Calculated properties

We ran PBE+D3(BJ) on HfTiI<sub>8</sub> [P2, monoclinic] and found that its density is 5.417 g/cm^3, its mean nearest-neighbor separation is 2.708 Å, its unit-cell parameter a is 6.891 Å, its b is 8.238 Å, its lattice constant c is 7.054 Å and its angle β between the conventional lattice vectors a and c is 108.1 deg. We ran PBE+D3(BJ) on Cu<sub>2</sub>WS<sub>2</sub>Se<sub>2</sub> [Fmm2, orthorhombic] (+0.8% strain applied along the [010] axis) and found that its strain energy is 0.244 meV per atom and its uniaxial stress (tension positive) is 0.508 GPa. We ran PBEsol+D3(BJ) on Ga<sub>5</sub>AlN<sub>6</sub> [R3, rhombohedral] (remark: doubtful: it includes the strain energy of another functional's geometry) and found that its formation energy per atom is -0.7 eV/atom. When Na<sub>3</sub>PS<sub>2</sub>Se<sub>2</sub> [Fmm2, orthorhombic] is calculated with DFT (PBE) (remark: without LO-TO splitting), the highest phonon wavenumber at q = 0 (without LO–TO splitting) is 523 cm⁻¹. We ran DFT (PBEsol) on titanium (Ti) [Fm-3m, cubic] and found that its c<sub>44</sub> is 61.45 GPa. We ran DFT (LDA) on MgAg [R-3m, rhombohedral] ((0001) in-plane biaxial strain of -4.5%) and found that its calculated bandgap is 0.0 eV. Experiment gives unstrained MgAg (Pm-3m) a band gap of 0 eV (metallic, no gap). We ran HSE06@PBE on In<sub>4</sub>GaAlN<sub>6</sub> [Cm, monoclinic] (-1% strain applied along the [001] axis) and found that its calculated bandgap is 1.4 eV. When a freestanding sheet of In<sub>4</sub>AlGaTe<sub>6</sub> is calculated with HSE06@PBE (remark: doubtful), the ionization potential is 5.8 eV. We ran WC on TaW4Nb3 [Cmmm] and found that its D(E) averaged from about 0.2 eV below to about 0.2 eV above E<sub>F</sub> is 0.685 states/eV per atom. When galena (PbS) [Fm-3m] (+4.5% uniaxial strain along [110], other dimensions held) is calculated with PET-OMAD-S (machine-learned potential), the strain energy is 13.16 meV per atom and the uniaxial stress (tension positive) is 3.505 GPa. When Ir<sub>2</sub>Pt<sub>2</sub>AlAs [P4mm, tetragonal] is calculated with PET-MAD-S 1.6 (machine-learned potential) (remark: without LO-TO splitting), the highest phonon wavenumber at q = 0 (without LO–TO splitting) is 459 cm⁻¹. When Cs<sub>3</sub>CoBr<sub>5</sub> [I4/mcm, tetragonal] ((001) in-plane biaxial strain of +2%) is calculated with DFT (LDA), the largest local magnetic moment (spin contribution) is 2.393 Bohr magnetons, the strain energy is 1.740 meV per atom and the average of the two in-plane principal stresses (tension taken as positive) is 0.397 GPa. When GaAl<sub>3</sub>B<sub>2</sub>N<sub>6</sub> [Cm, monoclinic] is calculated with DFT (PBE), the calculated bandgap is 2.1 eV. We ran WC on beta-Si3N4 [P63/m] and found that its formation energy per atom is -1.3 eV/atom. In experiments on Si3N4 (P63/m), the formation enthalpy is -828 kJ/mol (powder, 298.15 K, fluorine combustion calorimetry). When Ti<sub>2</sub>HfCN<sub>2</sub> [Imm2, orthorhombic] (-1% strain applied along the [100] axis) is calculated with DFT (PBEsol), the D(E) averaged from about 0.2 eV below to about 0.2 eV above E<sub>F</sub> is 0.357 states/eV per atom, the strain energy is 1.530 meV per atom and the uniaxial stress (tension positive) is -4.670 GPa. When In<sub>2</sub>GaAlO<sub>6</sub> [P-6m2, hexagonal] (+1.5% strain applied along the [11-20] axis) is calculated with MACE-MPA-0 (machine-learned potential), the average volume per atom is 12 Å3/atom.